DFT results

Crystal; Space group; System; Functional; Remark; Result; observed
Rh3W; P63/mmc; Cd on the Rh site (Cd_Rh), 1 out of 18; TM; -; density of states within about 0.4 eV of the Fermi level 0.700 states/eV per atom; -
CsAlTe2; I4/mcm; (100) surface, 9.0 Å film; MGGAC; -; ionization energy 5.87 eV; -
Zr2Sc2O7; C2/m; (010) surface plane, 4.4 Å slab; r²SCAN; -; electron affinity 2.35 eV; -
ZrCs2Se3; Cmcm; Nb on the Zr site (Nb_Zr), 1 out of 4; r²SCAN+D3(BJ); -; "net spin moment of the cell 1 μB; largest spin moment on one atom 0.621 μB"; -
La4PoTe3; Pm-3m; -; r²SCAN; -; lattice constant a 6.533 Å; -
CaRuGa2; Pnma; (001) surface, 8.8 Å film; PET-OMAD-S (machine-learned potential); -; surface energy 1.20 J/m2; -
Al6Ni5Ru; Cmmm; (010) surface plane, 6.1 Å slab; LDA; -; work function 4.83 eV; -
CoIr3Si2; Pmc21; -; LDA; -; "density of states within about 0.4 eV of the Fermi level 0.718 states/eV per atom; spin polarisation near the Fermi level -5.39 %; largest spin moment on one atom 0.398 μB"; -
CrMgCs2H6; P-3m1; -; r²SCAN; doubtful; hole mass (harmonic mean over directions) 3.377 m_e; -
Ni2Co5Mn3; P4/mmm; (110) surface plane, 3.4 Å slab; PBEsol+SOC; not the ground state; surface energy 2.67 J/m2; -
AgMn2Hf3; P4/mmm; (110) surface plane, 6.6 Å slab; GGA-PBEsol; -; "mean distance to the nearest neighbour 2.650 Å; distance between the film's outermost nuclei 4.612 Å; shortest distance between two atoms 2.562 Å"; -
beta-InSe; -; Rh on the Se site (Rh_Se), 1 out of 16; rVV10; doubtful: the moment doesn't fit the electron count, so bands are partly filled on this k-mesh; "net spin moment of the cell 0.531 μB; largest spin moment on one atom 0.069 μB"; -
Pb2Si4CGe5; R3; -; PET-OMat-S (machine-learned potential); -; volume 21.5 Å³/atom; -
SnPbSTe; Cm; (010) surface plane, 6.4 Å slab; HSE06; -; ionization energy 4.80 eV; -
BeZn2STe2; P63mc; -; r²SCAN; -; hole mass (harmonic mean over directions) 0.321 m_e; -
ReMo3S5Se3; Cm; neutral S vacancy (V_S) (site 5 of 5), relative to the pure elements, supercell of 24 atoms; HSE06; doubtful: it includes the strain energy of another functional's geometry; defect formation energy 3.14 eV; -
Si8C5Ge3; Cm; -; HSE06; -; density of states within about 0.4 eV of the Fermi level 0.087 states/eV per atom; -
Ni2CsF6; I41/amd; neutral Cs vacancy (V_Cs), relative to the pure elements, supercell of 36 atoms; r²SCAN; -; defect formation energy 5.82 eV; -
V3Zr4N7; R3m; S on the N site (S_N) (site 7 of 7), 14.3% S-doped; r²SCAN; doubtful: the cells may be in different spin or electronic states, so their differences needn't come from the stated change; "lattice constant a 3.198 Å; change in volume per atom 9.586 %"; -
Ga4CoRuSc3; P3; Al on the Ga site (Al_Ga) (4-fold site), 1 out of 12; r²SCAN; -; density of states within about 0.4 eV of the Fermi level 0.517 states/eV per atom; -
Ni2Co2Ru; C2/m; -; optPBE-vdW; -; net moment 0.76 μB/atom; -
Ag2In3; C2/m; -; MACE-MPA-0 (machine-learned potential); -; bulk modulus 48 GPa; -
Cu5Sc; P6/mmm; Ag on the Cu site (Ag_Cu) (6-fold site), 1 out of 30; HSE06; -; substitution energy 0.38 eV; -
AuIrV6; Pm-3; neutral Au antisite on the vanadium site (Au_V), relative to the pure elements, supercell of 32 atoms; GGA-PBEsol; -; defect formation energy 0.93 eV; -
BiTaO4; P-1; S substituting for O (site 3 of 8), 1 in 16; N12-SX; -; "calculated widest gap near the Fermi level 3.772 eV; calculated gap between filled and empty levels 3.772 eV"; undoped BiTaO4 (P-1): band gap 3.06 eV (powder, UV-vis diffuse reflectance)
V2HfO6; C2/m; -; HSE06; -; shortest distance between two atoms 1.660 Å; -
CuRh5; C2/m; (010) surface plane, 5.6 Å slab; HISS; -; density of states within about 0.2 eV of the Fermi level 0.731 states/eV per atom; -
In9Mg2Sr3; C2/m; Si on the In site (Si_In) (8-fold site), 1 out of 18; SG4; -; substitution energy 0.74 eV; -
W2ZrO8; Pmn21; F on the O site (F_O) (site 4 of 6), 1 out of 32; HSE06; -; "calculated widest gap near the Fermi level 3.589 eV; calculated gap between filled and empty levels 1.264 eV; net spin moment of the cell 1 μB; largest spin moment on one atom 0.410 μB"; undoped W2ZrO8 (P213): band gap 4.0 eV (powder)
Ni12Co5Fe; Cmmm; -; PET-OMat-S (machine-learned potential); -; bulk modulus 193 GPa; -
3R-MoS2; -; -; PBEsol+DMFT; -; "largest lasting moment of a d shell in the paramagnet 0.031 μB; largest instantaneous moment of a d shell 1.726 μB"; -
Cu2ScYO2Te2; P4mm; -; RS-DDH; -; calculated band gap 1.09 eV; -